## CaIrO3 in Cmcm
HSE results
remark: doubtful
net spin moment: 0.20 μ_B/atom
experimental value: saturation moment per atom = 0.008 μB (polycrystal, 5 K, SQUID magnetometry)

## MoCoGa (110) in I4mm, t_film = 13.7 Å
HSE results
net spin moment: 0.55 μ_B/atom

## CePd₂Al₇In in Cm
GGA-PBEsol results
net spin moment: 0.06 μ_B/atom

## Pu4Sb3P in Pm-3m
HSE results
net spin moment: 2.50 μ_B/atom